Computed values

ZrGaAl2 (space group I4/mmm) was studied in PET-OMAD-S (machine-learned potential), where its average volume per atom equals 17.2 Å^3/atom. Within r2SCAN+rVV10, FeCo2Pt (space group P4/mmm) is found to have an average volume per atom of 12.3 Å^3/atom. Cd2Zn3S3Se2 (space group R3m, #160) was studied in HSE, where its average volume per atom equals 23.3 Å^3/atom. Within r²SCAN, Pt2CoAl3 (space group P4/mmm, #123) (uniaxial strain ∥ [110]: -1.5%) is found to have an average volume per atom of 13.3 Å^3/atom. InB3As2Sb2 (space group R3m, #160) was studied in r²SCAN, where its average volume per atom equals 19.3 Å^3/atom. BeHgS2 (space group P-4m2, #115) (uniaxial strain ∥ [001]: -0.75%) was studied in PET-MAD-S 1.6 (machine-learned potential), where its average volume per atom equals 19.5 Å^3/atom. Within GGA-PBEsol, Cd4Se2STe (space group Cmmm, #65) is found to have an average volume per atom of 22.8 Å^3/atom. W6MoSn (space group Pm-3, #200) was studied in HSE, where its average volume per atom equals 16.3 Å^3/atom. Co2RhNi3Mg6 (space group Immm) was studied in r²SCAN, where its average volume per atom equals 13.7 Å^3/atom. Within PET-OMAD-S (machine-learned potential), VIrAl2 (space group P4/mmm) is found to have an average volume per atom of 13.9 Å^3/atom. CdZnAl2In2O8 (space group Cm, #8) was studied in SevenNet-l3i5 (machine-learned potential), where its average volume per atom equals 12.2 Å^3/atom. Nb3W5 (space group P4/mmm, #123) was studied in r2SCAN+SOC, where its average volume per atom equals 16.6 Å^3/atom. Within r²SCAN, InGaBAlP4 (space group Pm, #6) (uniaxial strain ∥ [001]: -3.6%) is found to have an average volume per atom of 19.0 Å^3/atom. Within B3PW91, Cd3Hg3S4Se2 (space group P3m1, #156) is found to have an average volume per atom of 27.2 Å^3/atom. Within optB88-vdW, TiPd (space group P4/nmm, #129) is found to have an average volume per atom of 15.8 Å^3/atom. Experiment gives TiPd (Pm-3m) a volume of 16.08 Å³/atom (diffraction). HfAl2 (space group P6/mmm) was studied in LAK, where its average volume per atom equals 17.7 Å^3/atom.